With HSE03, we obtain for tetragonal VAu4 [I4/mmm] ((001) biaxial strain, ε = +1.5%) an atomic volume of 17 A^3/atom.
With GGA-PBEsol, we obtain for rhombohedral Mg2CdZnO4 [R3m] (+3% [0001] uniaxial strain) an atomic volume of 10 A^3/atom.
Calculations on full-Heusler LuPd2Sn (lattice fixed to that of ScPd2Sn) with GGA-PBEsol yield an electron-phonon coupling constant λ of 0.613 and an electronic mean free path at room temperature of 4.704 nm. In the lab, unstrained LuPd2Sn (Fm-3m) shows an electron–phonon coupling constant of 0.58 (polycrystal, by McMillan's formula, inverted McMillan formula from Tc and the Debye temperature).
With LAK, we obtain for tetragonal Zr4PtAg [P4/mmm] a mean density of states in a window of roughly ±0.2 eV centred on EF of 0.497 states/eV per atom.